{"formula": "InTe", "sg": "R3m", "case": "freestanding sheet, number of layers: 3", "xc": "PBE+D3(BJ)", "direction-averaged hole mass m_h (harmonic mean) [m0]": 0.883}
{"formula": "TiPd2Zn", "sg": "P4/mmm", "xc": "PBEsol", "formation energy from the elements [eV per atom]": -0.6}
{"formula": "IrCoNiAl3", "sg": "P4mm", "case": "Ge substituting for Al (next to 6 Al, 4 Ir and 4 Ni), 8.33% Ge", "xc": "PBE", "DOS near E_F (about ±0.4 eV) [states/eV per atom]": 0.364, "spin polarization near the Fermi level [%]": 10.10, "net spin magnetization integrated over the cell [μB]": 2.717, "maximum local spin moment [μB]": 0.641}
{"formula": "Ta2Nb2C3", "sg": "R3m", "case": "neutral C vacancy (site 3 of 3), 28-atom cell", "xc": "PBE", "DOS near E_F (about ±0.4 eV) [states/eV per atom]": 0.384}
{"formula": "Fe2CoNi(110) surface", "sg": "P4/mmm", "case": "4.0-Å-thick slab", "xc": "BLYP", "remark": "doubtful: it includes the strain energy of another functional's geometry", "surface energy [J/m²]": 1.5}
{"formula": "TaW2C3", "sg": "P-6m2", "case": "neutral point defect V_C (next to 6 W), 24-atom simulation cell", "xc": "r²SCAN", "DOS near E_F (about ±0.4 eV) [states/eV per atom]": 0.308}
{"formula": "TaWC2", "sg": "P-6m2", "xc": "PBE", "DOS near E_F (about ±0.4 eV) [states/eV per atom]": 0.495}
{"formula": "TiPtSi2(100) surface", "sg": "Pmn2_1", "case": "5.4-Å-thick slab", "xc": "PET-MAD-S 1.6 (machine-learned potential)", "surface energy [J/m²]": 1.6}
{"formula": "NaCl-type SnSe(001) surface", "case": "9.0-Å-thick slab", "xc": "r²SCAN", "electron affinity χ [eV]": 3.7, "observed": "SnSe (orthorhombic (GeS-type, Pnma)): electron affinity = 4.03 eV ((100) face, photoemission plus optical absorption)"}
{"formula": "Li2SbNbO6(11-20) surface", "sg": "R-3", "case": "7.7-Å-thick slab", "xc": "MACE-MPA-0+D3(BJ) (machine-learned potential)", "surface energy [J/m²]": 1.4}
{"formula": "SnPt3S2Se6", "sg": "P2/m", "case": "freestanding sheet, number of layers: 2", "xc": "rev-vdW-DF2", "ionization potential [eV]": 5.4}
{"formula": "MgCdSe2(110) surface", "sg": "I-42d", "case": "6.4-Å-thick slab", "xc": "PBE+D3(BJ)", "electron affinity χ [eV]": 3.6}
{"formula": "GaAl2Sb3(11-20) surface", "sg": "P3m1", "case": "6.6-Å-thick slab", "xc": "PBE+D3", "ionization potential [eV]": 4.8}
{"formula": "Hf2ZrTiO8", "sg": "P1", "xc": "RPBE", "cell volume per atom [A^3/atom]": 12}
{"formula": "Sr2MnO4", "sg": "I4/mmm", "case": "(001) surface, 12.5 Å film", "xc": "AM05", "remark": "not the ground state", "maximum local spin moment [μB]": 2.644}
{"formula": "In3GaSb4", "sg": "Cm", "xc": "PET-MAD-S 1.6 (machine-learned potential)", "lowest optical phonon frequency at Γ (imaginary shown as negative) [1/cm]": 38.05}
{"formula": "Si", "xc": "Tersoff (force field)", "incompressibility [GPa]": 99, "observed": "bulk modulus = 98.8 GPa (isothermal)"}
{"formula": "Ta2MoCo", "sg": "Fm-3m", "case": "(110) surface, 6.7 Å film", "xc": "LDA", "remark": "doubtful: it includes the strain energy of another functional's geometry", "surface energy [J/m²]": 3.1}
{"formula": "Ge2NBr", "case": "sheet", "xc": "SCAN", "ionization potential [eV]": 5.6}
{"formula": "SeS11", "sg": "C2", "xc": "r2SCAN+rVV10", "remark": "doubtful: it includes the strain energy of another functional's geometry", "formation energy from the elements [eV per atom]": -0.1}
{"formula": "BaPbHfSnO6", "sg": "I-4", "xc": "optB86b-vdW", "calculated bandgap [eV]": 3.3}
{"formula": "GeSeS", "sg": "I2_12_12_1", "xc": "r2SCAN+D3(BJ)", "remark": "doubtful", "direction-averaged hole mass m_h (harmonic mean) [m0]": 0.525}
{"formula": "Ni2GeSi(100) surface", "sg": "Pmn2_1", "case": "6.7-Å-thick slab", "xc": "PBEsol", "electron work function [eV]": 4.7}
{"formula": "SrGaGeH", "sg": "P3m1", "xc": "revPBE+D3(BJ)", "cell volume per atom [A^3/atom]": 19}
{"formula": "fcc Fe(001) surface", "case": "3.5-Å-thick slab", "xc": "PBEsol", "remark": "not the ground state", "D(E_F) [states/eV per atom]": 0.829, "spin polarization near the Fermi level [%]": -35.20, "maximum local spin moment [μB]": 2.752}
{"formula": "Li4AsP3Se8", "sg": "Cm", "xc": "PET-OMat-S (machine-learned potential)", "incompressibility [GPa]": 18}
{"formula": "Al5GaN6(10-10) surface", "sg": "P31m", "case": "4.7-Å-thick slab", "xc": "r²SCAN", "electron affinity χ [eV]": 3.1}
{"formula": "Ru3Pt(100) surface", "sg": "Imm2", "case": "4.1-Å-thick slab", "xc": "MACE-MPA-0 (machine-learned potential)", "surface energy [J/m²]": 2.7}
{"formula": "D019 Zr3Al", "xc": "r²SCAN", "DOS near E_F (about ±0.2 eV) [states/eV per atom]": 0.782}
{"formula": "HfZrS4", "sg": "P2/m", "xc": "PBE+D3(BJ)", "cell volume per atom [A^3/atom]": 22}
{"formula": "Au2Cu(0001) surface", "sg": "P-3m1", "case": "6.7-Å-thick slab", "xc": "r²SCAN", "remark": "doubtful", "DOS near E_F (about ±0.2 eV) [states/eV per atom]": 0.306}
{"formula": "t-BaSnF4", "case": "neutral point defect V_Sn, 24-atom simulation cell", "xc": "HSE06@PBE", "calculated max. energy gap near E_F [eV]": 4.706, "calculated HOMO-LUMO gap [eV]": 4.706}